pyrochlore Y2Mn2O7, ferromagnetically ordered | GGA-PBE | largest atomic spin magnetic moment 2.963 μ_B
ordered Ta0.25Nb0.75 (#225), cell parameters taken from TaW3 | GGA-PBEsol | nearest-neighbor distance averaged over all atoms 2.755 angstrom | Nb-site bond length averaged over the 8 nearest neighbours 2.755 angstrom
SnGeSe4, sheet, -2.4% biaxial strain in its plane | SCAN | calculated direct gap E_g,dir 0.459 eV
ordered ZrBr2.5Cl1.5 (#1) | LDA | calculated direct gap E_g,dir 2.612 eV
ordered Sn0.5Ge0.5Bi2Se4, atomically thin sheet | r²SCAN (remark: doubtful: the gap is so narrow that the bands may be crossed or inverted) | calculated direct gap E_g,dir 0.364 eV
FeNiB (#46) | PET-OMat-S (machine-learned potential) | average volume per atom 9 Å³ per atom
Mn2AuPd (#47) | GGA-PBE | density of states N(E) averaged over approximately E_F ± 0.4 eV 0.489 states/eV per atom | largest atomic spin magnetic moment 3.712 μ_B
AuScNI (R3m) | rev-vdW-DF2 | average volume per atom 19 Å³ per atom
MnCoNi6 (#166) | MEAM (force field) | average volume per atom 11 Å³ per atom
IrPt (#166), biaxially strained by +1.5% in the (10-10) plane | LDA | density of states N(E) averaged over approximately E_F ± 0.2 eV 1.337 states/eV per atom | Fermi velocity averaged over the Fermi surface 4.781 10⁵ m/s | E_strain 11.16 meV atom⁻¹ | average in-plane normal stress (+ tensile, − compressive) 7.847 GPa
Li2AgBi (#123), 67% unlike-species pairs, P4/mmm ordering | LDA | calculated bandgap 0.0 eV
Ba2TiSnO6 (#123), uniaxial strain ∥ [110]: +4.5% | GGA-PBE | calculated bandgap 1.7 eV
AgCuAl2 (#25), uniaxial strain ∥ [001]: +1.5% | GGA-PBE | density of states N(E) averaged over approximately E_F ± 0.2 eV 0.266 states/eV per atom | Fermi velocity averaged over the Fermi surface 8.289 10⁵ m/s | E_strain 0.766 meV atom⁻¹ | uniaxial stress σ (positive in tension) 1.196 GPa
TiPtSe2Te2 (P-3m1), at 2 GPa | GGA-PBEsol | calculated bandgap 0.0 eV
ordered Sn0.2Si0.8C (#160), biaxially strained by -1% in the (0001) plane | GGA-PBE | average volume per atom 11 Å³ per atom
Cd4Hg2SSe5 (#156) | Stillinger-Weber (force field) | lowest optical phonon frequency at Γ (imaginary shown as negative) 29.85 cm⁻¹
ZrS2 (#164) | LDA | Voigt–Reuss–Hill shear modulus 32.93 GPa | E_VRH 80.09 GPa | elastic constant C11 149.9 GPa | elastic constant C12 31.37 GPa | elastic constant C13 11.86 GPa
alpha-WP2, uniaxial strain ∥ [001]: +1% | GGA-PBEsol | density of states N(E) averaged over approximately E_F ± 0.2 eV 0.258 states/eV per atom | E_strain 1.353 meV atom⁻¹ | uniaxial stress σ (positive in tension) 3.042 GPa
ordered In0.375Ga0.375Al0.25As (#156), biaxially strained by -1.2% in the (0001) plane | GGA-PBE | strain perpendicular to the (0001) plane 0.538 %
LuTaO4 (#115) | RPBE | average volume per atom 11 Å³ per atom [expt.: LuTaO4 (P2/c): volume = 11.92 Å³/atom (diffraction)]
K2IBr (P4/mmm) | RPBE (remark: doubtful: it includes the strain energy of another functional's geometry) | ΔE_f -1.5 eV atom⁻¹
RuTiCN (#186) | AM05 | average volume per atom 10 Å³ per atom
RbPF6 (#148) | GGA-PBEsol | electron effective mass 0.58 mₑ
CoNiCuAl3 (#99) | PET-OMat-S (machine-learned potential) | bulk modulus 145 GPa